Simulation summary

Crystal, Symmetry, System, Theory, Remark, Volume [Å3/atom], experiment
rhombohedral Na7SbO6, #146, -, PBEsol, -, 13, -
monoclinic Cu2Ge3O8, #12, -, HSE06, not the ground state, 10, -
rhombohedral CdZn4Se2Te3, #160, +2% uniaxial strain along [1-100], PET-OMat-S (machine-learned potential), -, 29, -
ilmenite-type SnTiO3, -, -, PBEsol, -, 15, -
tetragonal Sc2RuGa, #123, at 1.5 GPa, r²SCAN, -, 17, -
tetragonal Sr2Au2GeSi, #99, -, r²SCAN, -, 25, -
Gd2Si2O7, C2/m, at 10 GPa, rigid-ion Morse (force field), -, 13, Gd2Si2O7 (P-1) at ambient pressure: volume = 12.29 Å³/atom (diffraction)
zinc blende CaO, -, -, rigid-ion Morse (force field), -, 19, "CaO (Fm-3m): volume = 13.97 Å³/atom (293 K, diffraction)"
orthorhombic ordered Mo0.5W0.5Ge2, #65, -, r²SCAN, -, 15, -
Ag2ZnSiS4, Pmn21, -2% biaxial strain in the (001) plane, PBEsol, -, 20, -
tetragonal PtS, #84, -1.5% biaxial strain in the (001) plane, LDA, -, 16, unstrained PtS (P42/mmc): volume = 18.36 Å³/atom (diffraction)
V2MoFe, Fm-3m, -, MACE-MPA-0 (machine-learned potential), -, 13, -